Simulation summary

Bi5ScO9 [No. 8] / r2SCAN+rVV10 / ΔHf: -1.63 eV per atom
TlInSe2 (thallium indium diselenide) [No. 166], (10-14) slab / r2SCAN+rVV10 / surface energy σ: 0.36 J/m2
γ-dicalcium silicate / DFT (r2SCAN) / compression modulus: 99 GPa [measured: Ca2SiO4 (P21/c): bulk modulus 103 GPa (powder)]
OsAl [Pm-3m] / DFT (r2SCAN) / compression modulus: 256 GPa
CuMnVO4 [No. 63], (010) slab / r2SCAN+U / IP: 6.31 eV
LiYS2 [No. 166] / DFT (r2SCAN) / compression modulus: 51 GPa
CaTeF6 [Fm-3m] / DFT (r2SCAN) / ΔHf: -2.88 eV per atom
NbTe4Br [No. 15] / r2SCAN+rVV10 / atomic volume: 30.8 Å³/atom
Ga2SbAs [I-42d] / r2SCAN+rVV10 / atomic volume: 25.3 Å³/atom
Ta2AuAl3 [No. 194], temperature: 300 / DFT (r2SCAN) / four-phonon scattering fraction for heat-carrying modes at 300 K from the Boltzmann transport equation with r2SCAN: 6.0 % / mean free path above which phonons carry half of the heat at 300 K (Boltzmann transport, r²SCAN): 77.9 nm
Tb2Cr2C3 [C2/m], u: 3.2, double counting: fixed, bands: r2scan, kelvin: 600 / r2SCAN+DMFT at 600 K with U = 3.2 eV and a fixed double counting (remark: 4f levels left out) / DMFT magnetic-ion character of the band-edge states (lesser of the two edge values, 0 if there is no gap or a broad band defines it): 0.00 %
delafossite copper indium oxide / DFT (r2SCAN) / magnetic moment: 0.00 Bohr magnetons per atom